First-principles data

## Ca3SiO (Imma), biaxial ε_∥ = +2%, (001) plane
HSE results
calculated minimum direct band gap: 0.575 eV
strain energy per atom: 7.347 meV atom⁻¹
mean biaxial stress (tension positive): 2.731 GPa
observed: unstrained Ca3SiO (Imma): band gap = 0.87 eV (powder, diffuse reflectance)